## BSe in P-3m1
PET-MAD-S 1.6+D3(BJ) (machine-learned potential) results
mean lattice thermal conductivity at 300 K: 71.05 W/(m K)
lattice thermal conductivity across the c axis at 300 K: 103.9 W/(m K)
lattice thermal conductivity along the c axis at 300 K: 5.380 W/(m K)
mean lattice thermal conductivity at 300 K with a single isotope of each element: 140.2 W/(m K)

## BN in F-43m
DFT-PBEsol results
mean lattice thermal conductivity at 300 K: 908.4 W/(m K)
mean lattice thermal conductivity at 300 K with a single isotope of each element: 1908 W/(m K)
experimental value: thermal conductivity 6 W/(cm K) (cubic, polycrystal)

## ordered CdAs0.5P1.5 in C2, monoclinic
DFT-r2SCAN results
mean lattice thermal conductivity at 300 K: 4.574 W/(m K)
mean lattice thermal conductivity at 300 K with a single isotope of each element: 4.634 W/(m K)

## As2B3Sb in P3m1, trigonal, under biaxial strain of -1.5% in the (10-10) plane
PET-OMat-S (machine-learned potential) results
mean lattice thermal conductivity at 300 K: 298.8 W/(m K)
lattice thermal conductivity across the c axis at 300 K: 355.3 W/(m K)
lattice thermal conductivity along the c axis at 300 K: 185.9 W/(m K)
mean lattice thermal conductivity at 300 K with a single isotope of each element: 347.9 W/(m K)

## CdSe6Zn5 in R3m, rhombohedral
PET-OMat-S+D3(BJ) (machine-learned potential) results
mean lattice thermal conductivity at 300 K: 5.546 W/(m K)
lattice thermal conductivity across the c axis at 300 K: 6.128 W/(m K)
lattice thermal conductivity along the c axis at 300 K: 4.381 W/(m K)
mean lattice thermal conductivity at 300 K with a single isotope of each element: 5.696 W/(m K)
experimental value: CdSe6Zn5 (alloy, F-43m): thermal conductivity 3.946 W/(m K) (295 K, photopyroelectric diffusivity and effusivity)

## barium aluminum tantalate (Ba2AlTaO6) in Fm-3m, cubic
DFT-PBEsol results
mean lattice thermal conductivity at 300 K: 8.546 W/(m K)
mean lattice thermal conductivity at 300 K with a single isotope of each element: 8.579 W/(m K)
mean electronic relative permittivity: 4.716
long-wavelength refractive index (mean over directions): 2.172
birefringence (extraordinary less ordinary index): 0.000

## ordered In0.5Ga0.5Sb in P-4m2, tetragonal, 4/4 superlattice
DFT-r2SCAN results
mean lattice thermal conductivity at 300 K: 10.52 W/(m K)
lattice thermal conductivity across the c axis at 300 K: 11.99 W/(m K)
lattice thermal conductivity along the c axis at 300 K: 7.586 W/(m K)
mean lattice thermal conductivity at 300 K with a single isotope of each element: 10.62 W/(m K)
experimental value: In0.5Ga0.5Sb (alloy, F-43m): thermal conductivity 0.053 W/(cm K) (polycrystal, 300 K)

## NaScSe2 in R-3m, rhombohedral
DFT-r2SCAN results
mean lattice thermal conductivity at 300 K: 5.323 W/(m K)
lattice thermal conductivity across the c axis at 300 K: 6.662 W/(m K)
lattice thermal conductivity along the c axis at 300 K: 2.646 W/(m K)
mean lattice thermal conductivity at 300 K with a single isotope of each element: 5.462 W/(m K)

## ordered In0.25Ga0.5Al0.25P in P-42m, tetragonal
PET-MAD-S 1.6 (machine-learned potential) results
mean lattice thermal conductivity at 300 K: 37.69 W/(m K)
lattice thermal conductivity across the c axis at 300 K: 37.29 W/(m K)
lattice thermal conductivity along the c axis at 300 K: 38.49 W/(m K)
mean lattice thermal conductivity at 300 K with a single isotope of each element: 38.46 W/(m K)

## wurtzite ZnSe in P63mc
DFT-PBEsol results
mean lattice thermal conductivity at 300 K: 17.28 W/(m K)
lattice thermal conductivity across the c axis at 300 K: 17.08 W/(m K)
lattice thermal conductivity along the c axis at 300 K: 17.69 W/(m K)
mean lattice thermal conductivity at 300 K with a single isotope of each element: 18.06 W/(m K)
experimental value: ZnSe (F-43m): thermal conductivity 0.19 W/(cm K) (300 K, lattice part), thermal conductivity 19 W/(m K) (300 K); ZnSe (cubic, F-43m): thermal conductivity 18 W/(m K) (single crystal)

## ordered MgGa1.5Al0.5O4 in R3m, rhombohedral, under biaxial strain of -0.75% in the (0001) plane
PET-OMAD-S (machine-learned potential) results
mean lattice thermal conductivity at 300 K: 16.41 W/(m K)
lattice thermal conductivity across the c axis at 300 K: 15.37 W/(m K)
lattice thermal conductivity along the c axis at 300 K: 18.50 W/(m K)
mean lattice thermal conductivity at 300 K with a single isotope of each element: 16.61 W/(m K)

## SiGeO4 in P2/c
PET-OMat-S (machine-learned potential) results
mean lattice thermal conductivity at 300 K: 22.37 W/(m K)
mean lattice thermal conductivity at 300 K with a single isotope of each element: 23.14 W/(m K)

## half-Heusler ScAuSn in F-43m
DFT-r2SCAN results
mean lattice thermal conductivity at 300 K: 10.67 W/(m K)
mean lattice thermal conductivity at 300 K with a single isotope of each element: 10.77 W/(m K)
experimental value: thermal conductivity 11 W/(m K) (polycrystal, 295 K, less the electrons' part, flash diffusivity with Dulong-Petit heat capacity)

## AlAs3In2 in Imm2, orthorhombic
PET-OMAD-S (machine-learned potential) results
mean lattice thermal conductivity at 300 K: 12.96 W/(m K)
mean lattice thermal conductivity at 300 K with a single isotope of each element: 12.98 W/(m K)

## zincblende indium monobismuthide
DFT-r2SCAN results
mean lattice thermal conductivity at 300 K: 8.396 W/(m K)
mean lattice thermal conductivity at 300 K with a single isotope of each element: 8.401 W/(m K)
experimental value: InBi (P4/nmm): thermal conductivity 0.011 W/(cm K)

## Ca2Mg6Sb6Sr in P-31m, trigonal
PET-OMat-S (machine-learned potential) results
mean lattice thermal conductivity at 300 K: 3.768 W/(m K)
lattice thermal conductivity across the c axis at 300 K: 3.901 W/(m K)
lattice thermal conductivity along the c axis at 300 K: 3.502 W/(m K)
mean lattice thermal conductivity at 300 K with a single isotope of each element: 3.803 W/(m K)

## zincblende indium mononitride
PET-OMat-S (machine-learned potential) results
mean lattice thermal conductivity at 300 K: 115.3 W/(m K)
mean lattice thermal conductivity at 300 K with a single isotope of each element: 117.2 W/(m K)
experimental value: InN (P63mc): thermal conductivity 1.2 W/(cm K)

## Be3CdS4 in P-43m, cubic
DFT-PBEsol results
mean lattice thermal conductivity at 300 K: 16.86 W/(m K)
mean lattice thermal conductivity at 300 K with a single isotope of each element: 17.40 W/(m K)

## AlAsO4 in I-4
PET-OMat-S+D3(BJ) (machine-learned potential) results
mean lattice thermal conductivity at 300 K: 12.92 W/(m K)
lattice thermal conductivity across the c axis at 300 K: 14.35 W/(m K)
lattice thermal conductivity along the c axis at 300 K: 10.05 W/(m K)
mean lattice thermal conductivity at 300 K with a single isotope of each element: 12.92 W/(m K)

## ordered MgS0.5Te0.5 in R3m, rhombohedral
PET-MAD-S 1.6 (machine-learned potential) results
mean lattice thermal conductivity at 300 K: 13.58 W/(m K)
lattice thermal conductivity across the c axis at 300 K: 14.92 W/(m K)
lattice thermal conductivity along the c axis at 300 K: 10.90 W/(m K)
mean lattice thermal conductivity at 300 K with a single isotope of each element: 14.43 W/(m K)

## HgZn5S3Se3 in P3m1
DFT-r2SCAN results
remark: doubtful
mean lattice thermal conductivity at 300 K: 3.222 W/(m K)
lattice thermal conductivity along the c axis at 300 K: 1.197 W/(m K)

## Al2N3Sc in Immm, orthorhombic
PET-OMat-S (machine-learned potential) results
mean lattice thermal conductivity at 300 K: 11.57 W/(m K)
mean lattice thermal conductivity at 300 K with a single isotope of each element: 11.57 W/(m K)

## AlAsIn2Sb2 in I-4m2, tetragonal, under biaxial strain of +1.5% in the (001) plane
PET-OMat-S (machine-learned potential) results
mean lattice thermal conductivity at 300 K: 11.60 W/(m K)
lattice thermal conductivity across the c axis at 300 K: 13.01 W/(m K)
mean lattice thermal conductivity at 300 K with a single isotope of each element: 11.65 W/(m K)

## anatase TiO2 in I41/amd, +0.5% uniaxial strain along [110]
PET-MAD-S 1.6 (machine-learned potential) results
mean lattice thermal conductivity at 300 K: 8.198 W/(m K)
lattice thermal conductivity across the c axis at 300 K: 9.935 W/(m K)
lattice thermal conductivity along the c axis at 300 K: 4.725 W/(m K)
mean lattice thermal conductivity at 300 K with a single isotope of each element: 8.221 W/(m K)
experimental value: TiO2 (I41/amd): thermal conductivity 13.9 W/(m K) (film, 345 nm, in the basal plane, 295 K, beam-offset time-domain thermoreflectance), thermal conductivity 4.3 W/(m K) (film, 345 nm, along c, 295 K, time-domain thermoreflectance); TiO2 (anatase, I41/amd): thermal conductivity 5.7 W/(m K) (300 nm polycrystalline sputtered film, through-thickness, electrical conductivity below 3 S/m, pulsed light heating thermoreflectance)